crystal & symmetry & case & measured & theory & remark & calculated bandgap energy [eV] \\
\hline
KRbGa₂F₆ & P1, No. 1 & - & - & HSE06 & - & 6.2 \\
Mg₂C₃ & C2/m, No. 12 & [001] axis strained uniaxially by +3.6% & - & DD-RSH-CAM & - & 2.3 \\
HfTiGe & I4/mmm & - & - & vdW-DF2 & - & 0.0 \\
zincblende HgS & - & - & HgS (F-43m): optical gap 0.54 eV (film, absorption edge from transmission and reflection) & LDA+SOC & doubtful: so small a gap may close between the k-points & 0.0 \\
MgSc₂Ir & P4/mmm, No. 123 & cell parameters taken from MgSc₂Ni & - & PBEsol & - & 0.0 \\
Ba₄SbBiO & I4mm, No. 107 & - & - & AM05 & - & 0.6 \\
BaSrAuAs & F-43m, No. 216 & - & - & EV93 & - & 0.7 \\
Ba₂Nb₂Se₂OF₂ & I4/mmm, No. 139 & - & - & HSE06 & - & 0.0 \\
Pd₂CuSn₄ & R-3m, No. 166 & +3.6% shear, axes [0001] and [1-100] & - & AM05 & - & 0.0 \\
Lu₂AgP₂O & C2/m, No. 12 & - & - & AM05 & - & 0.0 \\
wurtzite ZnSe & P63mc & - & band gap 2.8 eV (wurtzite, 0 K, direct) & LDA & - & 1.3 \\
Ti3Mo3Au2 & R32 & - & - & HISS & - & 0.0 \\
AgInGa₄S₄Se₄ & P-42m, No. 111 & +1.5% shear, axes [110] and [001] & - & SCAN0 & - & 2.2 \\
CaGe₂Br₆ & R-3m, No. 166 & - & - & SOGGA & - & 2.0 \\
InAlSb2 & C222 & on the lattice of InGaSb2 & - & LDA & - & 0.0 \\
CrRh₄ & I4/m, No. 87 & [100] axis strained uniaxially by -1% & - & r²SCAN+rVV10 & - & 0.0 \\
Na2MgZrS4 & P2/m & - & - & MS0 & - & 1.6 \\
Cu₂Ga₂Se₃Te & C2, No. 5 & - & - & r²SCAN0 & - & 2.2 \\
Au₂ZnGeS₄ & I-42m, No. 121 & - & - & r²SCAN+D3(BJ)-ATM & doubtful: the gap is so narrow that the bands may be crossed or inverted & 0.1 \\
LiCuGa₂Se₄ & I-42m, No. 121 & cell parameters taken from LiCuAl₂Se₄ & - & MS2 & - & 0.9 \\
WRe₂O₈ & P-3m1, No. 164 & - & - & TASK & - & 0.0 \\
Ge6SiO8 & F-43m & on the lattice of Sn6SiO8 & - & sX-LDA & - & 3.4 \\
PbO2 & I4/m & -1.5% uniaxial strain along [110] & unstrained PbO2 (β, P42/mnm): optical gap 1.7 eV & TM & - & 0.6 \\
In2Al3As3P2 & Imm2 & - & - & r²SCANh & - & 2.1 \\